First-principles data

platinum; r²SCAN; atomic volume: 15.4 Å^3/atom; vs measured: volume 15.08 Å³/atom (diffraction)
fcc Ca [Fm-3m], +1% biaxial strain in the (111) plane; PET-OMat-S (machine-learned potential); total energy per atom referenced to zero strain: 1.040 meV/atom; mean in-plane stress (negative in compression): 0.385 GPa
orthorhombic calcium bromide; PBEsol; electron band mass: 0.78 mₑ
bcc lithium metal, under an applied pressure of 2 GPa; PBEsol; a: 3.299 Å; mass per unit volume: 0.642 g/cm3; average nearest-neighbor distance: 2.857 Å; min. Li–1NN distance: 2.857 Å; distance from Li to its farthest first-shell neighbor: 2.857 Å; relative volume change: -11.29 %; vs measured: Li (Im-3m) at ambient pressure: density 0.534 g/cm³ (at STP); Li (bcc, Im-3m) at ambient pressure: a = 3.509 Å (293 K)
AlB2-type titanium diboride, under an applied pressure of 4.5 GPa; PBEsol; a: 3.003 Å; unit cell dimension c: 3.163 Å; mass per unit volume: 4.671 g/cm3; average nearest-neighbor distance: 1.938 Å; min. Ti–1NN distance: 2.347 Å; distance from Ti to its farthest first-shell neighbor: 2.347 Å; vs measured: TiB2 (AlB2 type, P6/mmm) at ambient pressure: density 4.52 g/cm³ (X-ray density); TiB2 (hexagonal, P6/mmm) at ambient pressure: a = 3.028 Å
OsZnO4 [P2/c, no. 13]; PBEsol; atomic volume: 10.8 Å^3/atom
zinc selenide, -2.4% (001) biaxial strain; HSE06@PBE; calculated lowest direct bandgap: 2.405 eV; vs measured: unstrained ZnSe (sphalerite, F-43m): band gap 2.58 eV (at Γ)
D022 titanium trialuminide, ε = +1.6% along [001], all other strain components zero; r²SCAN; min. optical phonon freq. at Γ (imag. as negative): 198.2 cm-1
ZnTe [F-43m], -0.8% biaxial strain in the (001) plane; Stillinger-Weber (force field); total energy per atom referenced to zero strain: 0.781 meV/atom; mean in-plane stress (negative in compression): -0.552 GPa
Al5RhMo2 [P4/mmm, no. 123]; r²SCAN; atomic volume: 14.8 Å^3/atom
Al2PAs [R3m, no. 160]; LDA; calculated lowest direct bandgap: 2.123 eV
CdMgGe2O6 [R3, no. 146]; PBEsol; static relative permittivity: 12.1
rock-salt calcium selenide [Fm-3m, no. 225]; revPBE+D3(BJ); atomic volume: 25.3 Å^3/atom
RuMoCu2 [P4/mmm, no. 123]; PBEsol; Debye temperature from elastic constants: 388.7 K
theta-tantalum nitride; rev-vdW-DF2; atomic volume: 10.8 Å^3/atom; vs measured: volume 10.78 Å³/atom (diffraction)
NaKTe [P4/nmm, no. 129]; PBEsol; formation energy per atom: -0.98 eV/atom
bcc rubidium, under an applied pressure of 3 GPa; PBEsol; a: 4.791 Å; mass per unit volume: 2.581 g/cm3; average nearest-neighbor distance: 4.149 Å; min. Rb–1NN distance: 4.149 Å; distance from Rb to its farthest first-shell neighbor: 4.149 Å; relative volume change: -36.18 %; vs measured: Rb (bcc, Im-3m) at ambient pressure: a = 5.7 Å; Rb (cubic, Im-3m) at ambient pressure: density 1.53 g/cm³
GaCaC [P4/nmm, no. 129]; LDA; N(E) within ~0.2 eV of E_F: 0.783 states/eV per atom
defect chalcopyrite cadmium gallium selenide; PET-OMAD-S (machine-learned potential); G_VRH: 19.88 GPa; polycrystalline Young's modulus (Hill): 50.27 GPa; c11: 52.19 GPa; c12: 22.49 GPa; c13: 29.56 GPa; c33: 53.08 GPa
hcp Zn [P63/mmc]; r²SCAN; N(E) within ~0.2 eV of E_F: 0.178 states/eV per atom; Drude plasma energy ħω_p averaged over directions: 9.144 eV; intraband plasma frequency ω_p (E ∥ ab): 8.613 eV; ω_p ∥ c: 10.12 eV; directionally averaged resistivity–mean free path product: 9.537 10⁻¹⁶ Ω m²; resistivity–mean free path product in the basal plane: 10.21 10⁻¹⁶ Ω m²; vs measured: plasma energy 10.01 eV, plasma energy 10 eV
rock-salt InP [Fm-3m]; r²SCAN; N(E) within ~0.2 eV of E_F: 0.495 states/eV per atom
graphite (C) [P63/mmc], at 2 GPa; LAK; calculated bandgap: 0.00 eV; vs measured: C (graphite, P63/mmc) at ambient pressure: band gap 0.0 eV (0 K)
beta-MoB [Cmcm]; PET-OMAD-S (machine-learned potential); min. optical phonon freq. at Γ (imag. as negative): 214.9 cm-1
antifluorite sodium oxide; PBEsol; a: 5.540 Å; mass per unit volume: 2.421 g/cm3; average nearest-neighbor distance: 2.399 Å; vs measured: a = 5.55 Å (fluorite, X-ray diffraction), density 2.39 g/cm³ (fluorite, X-ray)
LiMgAs [F-43m], at 10 GPa; PBEsol; min. optical phonon freq. at Γ (imag. as negative): 310.9 cm-1
CaSTe4 [Cmcm]; r²SCAN; formation energy per atom: -0.42 eV/atom
Al2CuIr [P4/mmm, no. 123]; PBEsol; atomic volume: 13.1 Å^3/atom
β′-AlNi2Ti; PBEsol; c44: 105.2 GPa; Poisson's ratio (Voigt–Reuss–Hill average): 0.324; aggregate compressional wave velocity V_P: 6.533 km s⁻¹; transverse elastic wave velocity in the polycrystal: 3.334 km s⁻¹; Debye temperature from elastic constants: 480.9 K; vs measured: Debye temperature 411 K (calorimetric, low-temperature specific heat)
copper; rev-vdW-DF2; N(E) within ~0.2 eV of E_F: 0.296 states/eV per atom; ⟨v_F⟩: 11.21 10⁵ m/s; G_VRH: 49.15 GPa; polycrystalline Young's modulus (Hill): 131.9 GPa; c11: 173.5 GPa; c12: 122.2 GPa; vs measured: shear modulus 48.3 GPa (293 K, 99.9% purity), Young's modulus 123 GPa (approximate value), C11 170 GPa (single crystal, 300 K, ultrasonic pulse-echo), C12 121.4 GPa (A1, single crystal, 298 K, adiabatic)
TaHf2C2N [P-3m1, no. 164]; PET-OMAD-S (machine-learned potential); formation energy per atom: -1.29 eV/atom
AlInScN3 [P3m1, no. 156]; PBEsol; electron band mass: 0.53 mₑ
IrRu [P4/mmm, no. 123]; r²SCAN; N(E) within ~0.4 eV of E_F: 0.897 states/eV per atom; ΔH_mix from the Fm-3m end members Ir and Ru: -94.21 meV/atom